DFT (PBE) predicts that Sn6GePb9 (R3m) has an atomic volume of 40.0 Å³ per atom.

DFT-LDA gives PdPTe (Cm) (+1% uniaxial strain along [100]) an atomic volume of 19.2 Å³ per atom.

MACE-MPA-0 (machine-learned potential) gives Ti3SrBa2O9 (Cmmm) ((001) plane strained biaxially by -0.5%) an atomic volume of 12.7 Å³ per atom.

DFT-LDA gives cubic cobalt monogermanide an atomic volume of 11.7 Å³ per atom.

PET-OMAD-S (machine-learned potential) gives BeGeBi2 (P3m1) an atomic volume of 27.6 Å³ per atom.

PET-OMAD-S (machine-learned potential) predicts that Cu3Rh (Cmmm) ((001) plane strained biaxially by -1.5%) has an atomic volume of 11.8 Å³ per atom.

DFT (PBE) predicts that rock-salt SnAs (Fm-3m) has an atomic volume of 24.4 Å³ per atom.

DFT (PBE) predicts that PbTi2SrO6 (P4/mmm) (pressure: 2 GPa) has an atomic volume of 12.2 Å³ per atom.

DFT (PBE) gives ZrMoCSn (Pmm2) an atomic volume of 19.8 Å³ per atom.

DFT (PBEsol) predicts that ScTaO4 (scandium orthotantalate) (Cmc21) (pressure: 3 GPa) has an atomic volume of 12.3 Å³ per atom.

PET-MAD-S 1.6+D3(BJ) (machine-learned potential) gives CuSbPCl (P3m1) an atomic volume of 20.8 Å³ per atom.

DFT (PBE) predicts that thortveitite (scandium pyrosilicate) (C2/m) ((001) plane strained biaxially by +3%) has an atomic volume of 12.1 Å³ per atom. Experimentally, unstrained Sc2Si2O7 (C2/m) has a volume of 11.47 Å³/atom (diffraction).

DFT (r2SCAN) gives AlGa2In2P5 (C2) (ordered, space group C2) an atomic volume of 22.4 Å³ per atom.

DFT (PBEsol) predicts that Mn2ScSb2 (P-3m1) has an atomic volume of 21.2 Å³ per atom.

DFT (PBE) gives GaAs (gallium monoarsenide) ((001) plane strained biaxially by -1.6%) an atomic volume of 23.3 Å³ per atom. In experiments on unstrained GaAs (F-43m), the volume is 22.59 Å³/atom (diffraction).

PBE+D3(BJ) gives TiPtSe4 (P2/m) an atomic volume of 20.8 Å³ per atom.

DFT (PBE) gives Mo2VN3 (P-6m2) an atomic volume of 9.7 Å³ per atom.

DFT (PBE) gives Al6CoRhRu4 (P4mm) ((001) plane strained biaxially by +2.25%) an atomic volume of 13.7 Å³ per atom.

DFT (PBEsol) gives MgLa2O4 (I4/mmm) an atomic volume of 13.3 Å³ per atom.

r²SCAN+D3(BJ) predicts that Al2SeS (P3m1) ((0001) plane strained biaxially by +1.5%) has an atomic volume of 23.7 Å³ per atom.

MACE-MPA-0 (machine-learned potential) gives SnSrSc2O6 (R3) an atomic volume of 13.4 Å³ per atom.

DFT-LDA predicts that hexagonal lanthanum oxysulphide (P-3m1) ((11-20) plane strained biaxially by -1.2%) has an atomic volume of 18.6 Å³ per atom. Measurements on unstrained La2O2S (P-3m1) find a volume of 19.70 Å³/atom (diffraction).

DFT (PBE) gives GaIn2YN4 (Pmm2) an atomic volume of 12.8 Å³ per atom.

PET-OMat-S (machine-learned potential) predicts that 8H-SiC (P63mc) has an atomic volume of 10.5 Å³ per atom. In the lab, SiC (P63mc) shows a volume of 10.34 Å³/atom (8-layer polytype, diffraction).

DFT (PBEsol) predicts that AlGaAsSb (R3m) ((10-10) plane strained biaxially by +2%) has an atomic volume of 26.5 Å³ per atom.

DFT-LDA predicts that β-nickel diarsenide has an atomic volume of 15.8 Å³ per atom. In the lab, NiAs2 (Pnnm) shows a volume of 16.29 Å³/atom (diffraction).

DFT (PBEsol) predicts that MoWGeSi3 (Cm) (+3% strain applied along the [100] axis) has an atomic volume of 14.0 Å³ per atom.

WC predicts that SnSb (tin antimonide) (P4/mmm) has an atomic volume of 28.8 Å³ per atom. In experiments on SnSb (Fm-3m), the volume is 28.79 Å³/atom (diffraction).

SevenNet-0 (machine-learned potential) predicts that ZnCd2SSe2 (Cm) has an atomic volume of 26.5 Å³ per atom.

SevenNet-0 (machine-learned potential) predicts that CrTaN2 (P-6) has an atomic volume of 10.5 Å³ per atom.

DFT (PBEsol) gives CsCl-type rubidium iodide (Pm-3m) ((001) plane strained biaxially by +1%) an atomic volume of 41.9 Å³ per atom. Experimentally, unstrained RbI (Fm-3m) has a volume of 49.47 Å³/atom (diffraction).

r²SCAN+D4 predicts that LuN (lutetium(III) nitride) (Fm-3m) has an atomic volume of 13.1 Å³ per atom. As measured, LuN (Fm-3m) has a volume of 13.53 Å³/atom (diffraction).